formula & space group & method & result & experiment \\
\hline
D03 Fe₃Ga (211) surface & Fm3̄m, cubic & r2SCAN meta-GGA & surface energy γ 2.03 J/m^2 & - \\
SrPt₂Cd₄ & P4₂/mnm, tetragonal & r²SCAN+rVV10 & compression modulus 86 GPa & - \\
Y₃Co & Pnma, orthorhombic & r2SCAN meta-GGA & site magnetic moment (max.) 0.99 μ_B; saturation magnetisation μ_0M_s 0.00 T; absolute value of the spin polarization at EF 0.00 %; E(lowest non-FM order) − E(FM) -19 meV per magnetic atom & - \\
Li₃Mg₂Sn₃ & Immm, orthorhombic & Meep, on r²SCAN+rVV10 & 193 nm extinction ratio as a wire-grid polarizer 3.3 dB; transmission of the wire grid at 193 nm 27 % & - \\
MnGa₂Se₄ & I4̄, tetragonal & r²SCAN+rVV10 & compression modulus 42 GPa & bulk modulus 44 GPa (low-pressure tetragonal phase, high-pressure X-ray diffraction) \\
BiTa₃O₉ & P2₁/m, monoclinic & G0W0@r²SCAN (with r²SCAN's spin-orbit coupling added) & computed min. direct gap (G0W0, incl. SOC) 4.42 eV; computed minimum direct gap minus fundamental gap from G0W0 with spin-orbit coupling 0.00 eV & - \\
Zr₄GaC₃ & P6₃/mmc, hexagonal & r2SCAN meta-GGA & compression modulus 168 GPa & - \\
Ba₂CdTe₃ & Pnma, orthorhombic & r²SCAN+rVV10 & V/N 37.4 A^3/atom & volume 37.20 Å³/atom (293 K, diffraction) \\
NaAgPdSe₂ & Cmc2₁, orthorhombic & r²SCAN+rVV10 & magnetization M 0.00 μB/atom & - \\
AgZnInS₃ & Cm, monoclinic & HSE06 hybrid DFT & computed direct gap Eg^dir 1.58 eV & - \\
MgZnS₂ & P4̄m2, tetragonal & r2SCAN meta-GGA & a-axis lattice thermal conductivity at room temperature (r2SCAN, phonon BTE) 18.96 W/m·K; lattice thermal conductivity along the b axis at room temperature (BTE, r2SCAN) 18.96 W/m·K; lattice thermal conductivity along the c axis at room temperature (BTE, r2SCAN) 15.10 W/m·K; thermal-conductivity-weighted median phonon mean free path at room temperature from r2SCAN BTE calculations 99.4 nm; κL (avg., isotopically pure, 300 K, r2SCAN-BTE) 18.61 W/m·K; τ_4ph⁻¹/τ_tot⁻¹ for heat-carrying modes (r2SCAN-BTE, T = 300 K) 9.3 % & - \\
CaNiSi₂O₆ & C2/c, monoclinic & r²SCAN+U & degree of cancellation of the positive thermal expansivity contribution by negative-γ phonon modes at room temperature (Hubbard-corrected r2SCAN) 0.00 %; average linear thermal expansion coefficient at room temperature from r2SCAN+U in the full quasi-harmonic approximation 8.2 ppm/°C & - \\